First-principles data

Task: estimate the RPBE result for a (001)-oriented Pt2Cr surface (I4/mmm).
Answer: specific surface energy 1.21 J m⁻²

Q: What does PBEsol give for Zr2CuSb3 (P-4m2) (remark: with most of the surface rearranged)?
A: The surface energy weighted by Wulff facet area fractions is 1.04 J m⁻², the largest {hkl} Wulff area fraction is 43 %, the flatness of the equilibrium crystal shape is 1.276, the elongation of the equilibrium crystal shape is 1, the Wadell sphericity of the Wulff polyhedron is 0.91 and the formation energy at a particle size of 5 nm is -0.334 eV/atom.

Task: estimate the r²SCAN result for Cu3Pd2Sr3 (Cmcm).
Answer: volume per atom 24.0 A^3/atom

Task: estimate the r²SCAN result for Na6Pb3P4S16 (R3m).
Answer: depth of the in-gap state of the self-trapped hole 1.05 eV and self-trapping energy for holes 0.25 eV

Task: estimate the r2SCAN0 result for Ba7Sr8PrO16 (R-3m).
Answer: E_f -2.83 eV/atom

Q: What does r2SCAN+rVV10 give for MgSr2TeO6 (C2/m)?
A: The E_f is -2.64 eV/atom.

Task: estimate the r2SCAN+U+rVV10 result for the (012) surface of Ni2Mn3O8 (Pmn21) (remark: may be polar).
Answer: specific surface energy 1.63 J m⁻²

Q: What does band alignment in G0W0 (on r2SCAN's bands) give for the (110) surface of CaSn4Te5 (I4/mmm) (remark: about 0.8 eV more on a face of like energy)?
A: The G0W0 ionization potential is 4.46 eV and the one-shot GW electron affinity at the most stable facet is 3.90 eV.

Task: estimate the r2SCAN+rVV10 result for C6H10O2N2·H2O (P-1).
Answer: ρ 1.44 g/cm^3, signed distance to the hull of all other phases (positive above) 101 meV atom⁻¹ and cohesive energy per atom 4.47 eV/atom

Task: estimate the r²SCAN result for NbPd6Cd (P4/mmm).
Answer: ρ 11.25 g/cm^3, signed distance to the hull of all other phases (positive above) -54 meV atom⁻¹, cohesive energy per atom 4.45 eV/atom and Fermi-level density of states 0.26 per eV per atom

Q: What does r2SCAN+rVV10 give for a neutral Cu-site vacancy in CuAg2SbTe4 (I-42m) (under copper-rich conditions)?
A: The formation enthalpy is 0.42 eV.

Task: estimate the r2SCAN+rVV10 result for Ta2Ni3S8 (Pbam).
Answer: volume per atom 18.2 A^3/atom
When it is measured, the volume is 18.10 Å³/atom (diffraction).